DFT results

ZnBe₃Te₄ (P4̄3m, no. 215) was studied in r2SCAN+rVV10, where its V/N equals 23.8 Å³ per atom. Dy6WO12 (P21/c) was studied in r2SCAN, where its V/N equals 13.6 Å³ per atom. KMo₃S₃ (P6₃/m, no. 176) was studied in r2SCAN, where its V/N equals 21.5 Å³ per atom. CuPS (Pnma, no. 62) was studied in r2SCAN, where its V/N equals 17.3 Å³ per atom. MgScZr₂N₄ (I4̄m2, no. 119) was studied in r2SCAN, where its V/N equals 11.5 Å³ per atom. YOsBeB (Pna21) was studied in r2SCAN, where its V/N equals 13.3 Å³ per atom. Within r2SCAN, CuBS₂ (R3c, no. 161) is found to have a V/N of 17.8 Å³ per atom. Within r2SCAN, Ti₃AlN (Cmcm, no. 63) is found to have a V/N of 13.8 Å³ per atom. Mn₃Al₁₈C₁₁ (P2/c, no. 13) was studied in r2SCAN, where its V/N equals 12.1 Å³ per atom. Within r2SCAN, Ti₆Ta₂CN₇ (R3̄m, no. 166) is found to have a V/N of 9.9 Å³ per atom. L12 LuAl3 (Pm-3m) was studied in r2SCAN, where its V/N equals 18.1 Å³ per atom. Within r2SCAN, CaAlN (P4/nmm) is found to have a V/N of 16.0 Å³ per atom. Within r2SCAN, MgNb6O16 (P1) is found to have a V/N of 12.0 Å³ per atom. RbVWO₆ (Cc, no. 9) was studied in r2SCAN, where its V/N equals 14.5 Å³ per atom. Within r2SCAN, FeW₆O₁₂ (R3, no. 146) is found to have a V/N of 12.9 Å³ per atom. Within r2SCAN+rVV10, La2Bi3Te (P4mm) is found to have a V/N of 32.7 Å³ per atom. Within r2SCAN+rVV10, As₂TeS (Imm2, no. 44) is found to have a V/N of 27.0 Å³ per atom. Within r2SCAN+U, HgNiO₂ (R3̄m, no. 166) is found to have a V/N of 12.9 Å³ per atom. Sc5Si6 (Cmmm) was studied in r2SCAN, where its V/N equals 17.8 Å³ per atom. Ga2AlN3 (Imm2) was studied in HSE06, where its V/N equals 11.0 Å³ per atom. Sc2Ti4O11 (C2/c) was studied in r2SCAN, where its V/N equals 10.7 Å³ per atom. YSbO₃ (Pnma, no. 62) was studied in r2SCAN+rVV10, where its V/N equals 14.6 Å³ per atom. Within LDA, YTiGe (I4/mmm, no. 139) is found to have a V/N of 19.6 Å³ per atom. When it is measured, the volume is 20.85 Å³/atom (diffraction). Cu₃NiSiS₅ (P1, no. 1) was studied in r2SCAN, where its V/N equals 17.3 Å³ per atom. PbPtS (P2₁3, no. 198) was studied in r2SCAN, where its V/N equals 20.5 Å³ per atom. GaAlI4 (Pna21) was studied in r2SCAN, where its V/N equals 43.8 Å³ per atom. Within r2SCAN+U+rVV10, Ni6CrO8 (Immm) is found to have a V/N of 9.4 Å³ per atom. Within r2SCAN+rVV10, MgCdZn2Te4 (I-42m) is found to have a V/N of 31.2 Å³ per atom. Within HSE06, PbMgSc₄S₈ (F4̄3m, no. 216) is found to have a V/N of 23.2 Å³ per atom. Within r2SCAN+rVV10, K₂CuZnSb₂ (P6̄m2, no. 187) is found to have a V/N of 29.6 Å³ per atom. Within r2SCAN+rVV10, Sb4SeS5 (Pmn21) is found to have a V/N of 25.1 Å³ per atom. Within rev-vdW-DF2, AgBr2 (P4/nmm) is found to have a V/N of 26.3 Å³ per atom.